1. TaMoS2Te2 in P-6m2, +0.8% uniaxial strain along [0001]: rev-vdW-DF2 cell volume per atom 21.7 Å³/atom
2. geikielite (MgTiO₃) in R-3, rhombohedral: DFT (r2SCAN) cell volume per atom 10.2 Å³/atom [observed: volume = 10.25 Å³/atom (diffraction)]
3. Hg₆ZnS₇ in I-4m2, tetragonal: Stillinger-Weber (force field) cell volume per atom 24.3 Å³/atom
4. Sr₂CaGa₃Ge₃H₃ in R3, rhombohedral: DFT (PBE) cell volume per atom 19.4 Å³/atom
5. TaWSSe₃ in P3m1, trigonal, uniaxially strained by -3% along [11-20]: PBE+D3(BJ) cell volume per atom 19.6 Å³/atom
6. YInAlN₃ in P-3m1, trigonal, P-3m1 configuration, 0% heteroatomic pairs: PET-OMAD-S (machine-learned potential) cell volume per atom 11.7 Å³/atom
7. LaLuAl₂O₆ in P-3m1, trigonal: SevenNet-l3i5 (machine-learned potential) cell volume per atom 12.5 Å³/atom
8. W₂MoS₉ in Cmmm, orthorhombic: DFT (r2SCAN) cell volume per atom 27.6 Å³/atom
9. RuCuAl₂ in P4/mmm, tetragonal: PET-OMat-S (machine-learned potential) cell volume per atom 13.4 Å³/atom
10. GeSiO₄ in Pmma, orthorhombic: SevenNet-0 (machine-learned potential) cell volume per atom 19.1 Å³/atom
11. ZrTi3O8 in C222, -0.8% uniaxial strain along [001]: PET-OMat-S (machine-learned potential) cell volume per atom 12.4 Å³/atom
12. CoZr₃Ni₂Si₃ in P3m1, trigonal: DFT (PBE) cell volume per atom 16.8 Å³/atom